Simulation summary

compound  space group  system  method  remark  result  experiment
WPtNi  P4/nmm  -  PET-OMat-S (machine-learned potential)  -  formation energy from the elements -0.09 eV per atom  -
NaAgF₂  P2₁/m, monoclinic  -  GW (G₀W₀@HSE06)  -  calculated direct band gap 4.626 eV  -
Sc2InYN4  C2/m  -  PET-OMat-S (machine-learned potential)  -  formation energy from the elements -1.33 eV per atom  -
rhombohedral barium titanate  R3m, rhombohedral  pressure: 10 GPa  vdW-DF2  doubtful: the cell's symmetry or starting geometry may have kept it from a lower structure  average volume per atom 12.9 Å³ per atom  BaTiO3 (R3m) at ambient pressure: volume 12.84 Å³/atom (diffraction)
AlBNP  Pmc2₁, orthorhombic  -  GGA-PBEsol  -  average volume per atom 11.5 Å³ per atom  -
W2IrNi  P4/mmm  -  revTPSS  -  formation energy from the elements -0.11 eV per atom  -
CaAl2SiSn  P3m1  -  LDA  -  formation energy from the elements -0.29 eV per atom  -
Bi₃AlSe₆  R3m, rhombohedral  -  rVV10  -  directionally averaged hole effective mass (harmonic mean) 0.545 mₑ  -
K₂AlTlTe₄  I4̄2m, tetragonal  -  WC  without LO-TO splitting  highest phonon wavenumber at q = 0 (without LO–TO splitting) 288 1/cm  -
Ga₄Al₃Sb₄As₃  R3m, rhombohedral  -  LDA  doubtful: it includes the strain energy of another functional's geometry  formation energy from the elements -0.21 eV per atom  -
cubic double perovskite strontium aluminum tantalate  -  pressure: 2.5 GPa  HSE06  -  calculated direct band gap 5.230 eV  -
Hf₂V₂CN₃  Pmm2, orthorhombic  -  GGA-PBEsol  doubtful: two programs disagree under PBEsol  largest local magnetic moment (spin contribution) 0.734 μ_B  -
Hf3Zn2Sn  P4/mmm  -  LAK  -  formation energy from the elements -0.09 eV per atom  -
Cu₂ScInW₄O₁₆  C2, monoclinic  -  optB88-vdW  doubtful: it includes the strain energy of another functional's geometry  formation energy from the elements -2.24 eV per atom  -
Ta₅W  P2/m, monoclinic  -  PET-MAD-S 1.6 (machine-learned potential)  -  average volume per atom 17.7 Å³ per atom  -
LaIrAl  P6̄2m, hexagonal  -  r2SCAN+rVV10+SOC  -  average volume per atom 20.7 Å³ per atom  -
Mg5S4Te  I-4m2  +1.5% biaxial strain in the (001) plane  r²SCAN  -  calculated energy gap 2.39 eV  -
ε-indium monoselenide  -  +1.2% isotropic strain within the (0001) plane  r2SCAN+D3(BJ)  without LO-TO splitting  highest phonon wavenumber at q = 0 (without LO–TO splitting) 224 1/cm  unstrained InSe (P-6m2): highest zone-centre phonon 226 cm⁻¹ (Raman scattering)
HfZr₂CN₂  Imm2, orthorhombic  -  r2SCAN+rVV10  -  average volume per atom 12.2 Å³ per atom  -
TiZn₂Sn  P4/mmm, tetragonal  -  HSE06  -  average volume per atom 16.7 Å³ per atom  -
Ti₂MoGe₂  C2/m, monoclinic  -  HSE06  -  density of states N(E) averaged over approximately EF ± 0.2 eV 0.436 states/eV per atom  -
kotulskite (palladium monotelluride)  P6₃/mmc, hexagonal  -  LDA  -  density of states N(E) averaged over approximately EF ± 0.2 eV 0.524 states/eV per atom; avg. Fermi velocity vF 5.730 10⁵ m/s  -
tungsten trifluoride  C2/m, monoclinic  +2.4% biaxial strain in (001), no Poisson relaxation  r2SCAN+rVV10  -  total energy per atom referenced to zero strain 14.79 meV atom⁻¹; direction-averaged in-plane stress σip (positive for tension) 7.975 GPa  -
Ru₅Ni  P6̄m2, hexagonal  uniaxial [11̄00] strain of +3.6%, laterally clamped  r²SCAN  -  average nearest-neighbor distance ⟨dNN⟩ 2.603 Å; shortest Ru nearest-neighbour distance 2.577 Å; longest Ru–neighbour distance in the first coordination sphere 2.761 Å  -